DFT results

| Formula | Space group | Case | experimental value | Theory | Remark | Result |
|---|---|---|---|---|---|---|
| orthorhombic FeSi2 | - | - | thermal conductivity 4 W/(m K) (300 K), thermal conductivity 12 W/(m K) (thermoelectric material) | r2SCAN | - | κph,a (300 K, r2SCAN BTE) 26.59 W m⁻¹ K⁻¹; κph(300 K) parallel to b from the Peierls–Boltzmann equation at the r²SCAN level 26.92 W m⁻¹ K⁻¹; lattice contribution to the c-axis thermal conductivity at 300 K from Boltzmann transport theory at the r2SCAN level 27.23 W m⁻¹ K⁻¹; phonon MFP at 50% of cumulative κL at 300 K from the Boltzmann transport equation with r2SCAN 53.9 nm; direction-averaged phonon thermal conductivity of the isotopically pure crystal at 300 K from the Boltzmann transport equation with r2SCAN 27.83 W m⁻¹ K⁻¹; 4ph share of heat-carrying phonon scattering at T = 300 K in r2SCAN 3.03 % |
| BaSr5O6 | C2/m, No. 12 | - | - | r2SCAN | - | magnetization M 0.0 μB per atom |
| MgHg3S4 | P-43m | - | - | phonons at Γ and the response to a field (r²SCAN+rVV10) | - | static relative permittivity supplied to AMSET 16.7; effective polar phonon energy 21 meV |
| B11 ZrAg | - | - | - | r2SCAN | - | calculated Eg 0.0 eV |
| Mg4CdSe5 | I-4 | temperature: 600, bands: hse06, carriers: electrons, doping: 19 | - | r²SCAN's bands fitted to HSE06's (with spin-orbit coupling) | - | HSE06+SOC band gap of the bands used 3.06 eV |
| Ca3MgSi2O8 | Pmc21 | - | Ca3MgSi2O8 (C2/c): volume 11.76 Å³/atom (293 K, diffraction) | r²SCAN+U | - | volume 13 Å3/atom |
| Sb4Te3Se3 | P2_1/m, No. 11 | - | - | PBEsol, with HSE06's band energies | - | hole momentum relaxation time 19 fs; mobility of holes along the most favourable axis, computed using full matrix elements 100 cm²/(V s); thermopower magnitude at a hole density of 10¹⁸ cm⁻³ from the same model 460 μV/K; HSE06 valence-band density-of-states mass 1.03 m₀; hole mobility weighted by the density-of-states effective mass to the power 3/2 72 cm²/(V s) |
| C15 HfW2 | Fd-3m | - | - | derived from Eliashberg theory (on r²SCAN's linear response, with PBEsol's spin-orbit correction) | - | depairing current density Jd of the defect-free crystal 0.00 MA/cm² |
| Pd14GaSn | P4/mmm, No. 123 | - | - | r2SCAN | - | magnetization M 0.0 μB per atom |
| LiLa4NiO8 | Cmmm, No. 65 | - | - | r²SCAN+U | - | largest atomic magnetic moment 0.89 μ_B; saturation magnetic polarisation Js 0.00 T; energy by which FM order is favored over the best competing order -1 meV per magnetic atom |
| cubic Ag2MoO4 (100) | - | - | - | r2SCAN | - | surface energy γ 0.4 J m⁻² |
| RhCuGa2 | Fm-3m, No. 225 | - | - | r2SCAN | - | shear modulus 26 GPa; modulus of elasticity 73 GPa |
| CdZn4Te5 | P3m1, No. 156 | - | - | r²SCAN+rVV10 | - | magnetization M 0.0 μB per atom |
| stannite-type Cu2ZnGeS4 | - | temperature: 300, bands: hse06, carriers: electrons, doping: 19 | - | strained cells' stresses (r²SCAN) | - | longitudinal modulus CL as entered in AMSET 133 GPa |
| LiCrBr4 | P2/c, No. 13 | temperature: 300, mass of: Li, mass: 52.0 | - | Boltzmann equation in r²SCAN+rVV10, with Li's mass set to 52 | without scattering by spins | κl,avg (300 K, BTE, r2SCAN, mass of one element modified) 1.39 W m⁻¹ K⁻¹; lattice thermal conductivity along the most conductive direction at 300 K (BTE, r2SCAN, atomic mass of one element changed) 2.18 W m⁻¹ K⁻¹; κ_lat along the lowest-conductivity axis (T = 300 K, BTE, r²SCAN, mass of one atomic species changed) 0.55 W m⁻¹ K⁻¹; lattice thermal conductivity anisotropy κ_max/κ_min at 300 K with one element's mass changed (BTE, r2SCAN) 3.96; mean phonon thermal conductivity of the isotopically pure crystal at 300 K from the Boltzmann transport equation in r2SCAN, with the mass of one element altered 1.40 W m⁻¹ K⁻¹; a-axis lattice thermal conductivity κ_lat at 300 K with mass substitution on one element (r2SCAN, phonon BTE) 0.55 W m⁻¹ K⁻¹ |
| La2IrO6 | P2_1/c, No. 14 | - | - | Boltzmann equation in r²SCAN | - | wave-like tunneling fraction of the lattice thermal conductivity at 300 K calculated with r2SCAN 7.20 %; mean relative phonon linewidth at 300 K (r2SCAN) 2.5 % |
| Cs3MnF7 | P4/mbm, No. 127 | - | - | HSE06 | the magnetic order is undecided | magnetization M 0.3 μB per atom |
| In6S7 | P2_1/m, No. 11 | - | - | HSE06, with r²SCAN's spin-orbit correction | - | calculated energy gap of the photodiode's absorbing layer 0.69 eV |
| Mg2Pd3Au | Pmmm, No. 47 | spin polarisation off | - | r2SCAN | - | volume 16 Å3/atom |
| Hf3InO | Cmcm, No. 63 | - | - | r2SCAN | - | density 12.49 g/cm3; formation energy ΔEcp relative to the most competing phases 105 meV/atom; atomization energy per atom 6.04 eV/atom; N(EF) 0.43 per eV per atom |
| Tl2CeCu2Se4 | C2/m | - | - | HSE06 | - | formation energy -0.9 eV/atom |
| Ce2Fe12P7 | P-6, No. 174 | - | - | r2SCAN | - | density 7.40 g/cm3; formation energy ΔEcp relative to the most competing phases 38 meV/atom; atomization energy per atom 4.71 eV/atom; N(EF) 0.25 per eV per atom |
| CaSc2O4 | Pnma, No. 62 | - | - | HSE06 | - | calculated Eg 5.2 eV |
| Hf2CuGa3 | Cm | (010) surface | - | r2SCAN | - | surface energy γ 1.7 J m⁻² |